Calculated properties

Compound, Symmetry, System, Method, Remark, Result, experiment
tetragonal O4 Ti1 W1, I-4m2, "(100) slab, t_film = 5.8 Å", r2SCAN meta-GGA, doubtful: it includes the strain energy of another functional's geometry, specific surface energy 1.4 J m⁻², -
PtMn, P4/mmm, "(110) surface, 10.1 Å film", DFT-LDA, not the ground state; doubtful: it includes the strain energy of another functional's geometry, specific surface energy 2.2 J m⁻², -
trigonal N2 Ta1 W1, P3m1, "(11-20) slab, t_film = 9.1 Å", GGA-PBEsol, -, average nearest-neighbour interatomic distance 2.000 Å; height difference between the highest and lowest nuclei in the film 8.041 Å; separation of the closest pair of atoms 1.902 Å, -
ordered MoSeTe0.25S0.75, -, sheet, SevenNet-l3i5 (machine-learned potential), -, enthalpy of formation -0.6 eV atom⁻¹, -
alpha-tungsten diphosphide, -, "(110) slab, t_film = 5.8 Å", PET-MAD-S 1.6 (machine-learned potential), -, specific surface energy 1.4 J m⁻², -
YCo4Ni, Cmmm, -, GGA-PBEsol, -, total magnetic moment per atom 1.0 μB per atom, -
Li4SO, P4/mmm, -, DFT-LDA, -, ε∞ (isotropic average) 3.627; polarization-averaged long-wavelength refractive index 1.905; optical birefringence (extraordinary minus ordinary) 0.010, -
orthorhombic ZnGeN2, Pna21, -, GGA-PBEsol, -, volume 11 Å³/atom, volume 11.40 Å³/atom (diffraction)
hexagonal Co3 Ge2 Si1 Ti3, P-62m, "As dopant on a Ge site, 25% As-doped", GGA-PBEsol, -, length of lattice vector a 6.074 Å; cell parameter along the c axis 3.652 Å; average distance from the impurity site to the 9 nearest atoms 2.505 Å; per-atom volume change ΔV/V0 -0.169 %, -
CsCrCl3, C2/m, "(010) surface, 14.2 Å film", GGA-PBEsol, not the ground state, largest single-site spin moment (m_max) 3.349 μ_B, -
PtNiGeSi, P21/m, "(010) surface, 7.1 Å film", PW91, -, E_vac − EF 4.7 eV, -
orthorhombic P3 Ru3 Sc2 Zr1, Amm2, -, DFT-LDA, -, volume 15 Å³/atom, -
alpha-lithium aluminate, -, "(11-20) slab, t_film = 8.5 Å", GGA-PBE, -, calculated band gap 3.5 eV, -
monoclinic ordered MoS0.25Se1.75, Cm, -, rev-vdW-DF2, -, volume 20 Å³/atom, -
face-centered cubic nickel, -, "neutral interstitial Ni, 27-atom supercell", DFT-LDA, -, largest displacement magnitude among host-lattice atoms 0.322 Å, -
tetragonal Al1 Pt3, I4/mcm, "(101) slab, t_film = 6.7 Å", GGA-PBE, doubtful: it includes the strain energy of another functional's geometry, specific surface energy 1.7 J m⁻², -
2H-silicon carbide, -, "(11-20) slab, H-terminated 10.8 Å slab", GGA-PBEsol, -, electron affinity 2.4 eV, -
monoclinic Co1 Ni3 Si2, P21/m, "(010) slab, t_film = 7.3 Å", MACE-MPA-0 (machine-learned potential), -, specific surface energy 2.2 J m⁻², -
hexagonal Mo1 Pb2, P6422, "(0001) slab, t_film = 5.0 Å", GGA-PBEsol, -, average nearest-neighbour interatomic distance 2.767 Å; height difference between the highest and lowest nuclei in the film 2.934 Å; separation of the closest pair of atoms 2.132 Å, -
trigonal C3 Nb1 Ta1 Ti1, P3m1, "Mo dopant on a Ta site, 1 in every 4 substituted", GGA-PBEsol, -, density of states within about 0.4 eV of the Fermi energy 0.341 states/eV per atom, -
monoclinic ordered Sn0.3Ge0.3Si0.4, Cm, "neutral Sn-on-Ge antisite (next to 1 Si and 3 Sn), 30-atom supercell, referenced to the pure elements", GGA-PBEsol, doubtful, formation enthalpy 0.4 eV, -
trigonal N3 Ti2 Zr1, P-3m1, "Nb dopant on a Zr site, 1 in every 4 substituted", PW91, doubtful: it includes the strain energy of another functional's geometry, substitution energy E_sub 1.3 eV, -
orthorhombic Nb1 O4 Ti1, Cmmm, "(010) slab, t_film = 6.8 Å", SevenNet-l3i5 (machine-learned potential), -, specific surface energy 0.5 J m⁻², -
monoclinic ordered GeS0.5Te0.375Se0.125, Cm, -, rev-vdW-DF2, -, directionally averaged hole effective mass (harmonic mean) 0.725 m₀; mixing energy relative to Ge2SSe and Ge2STe in the Pmc21 structure 4.791 meV per atom, -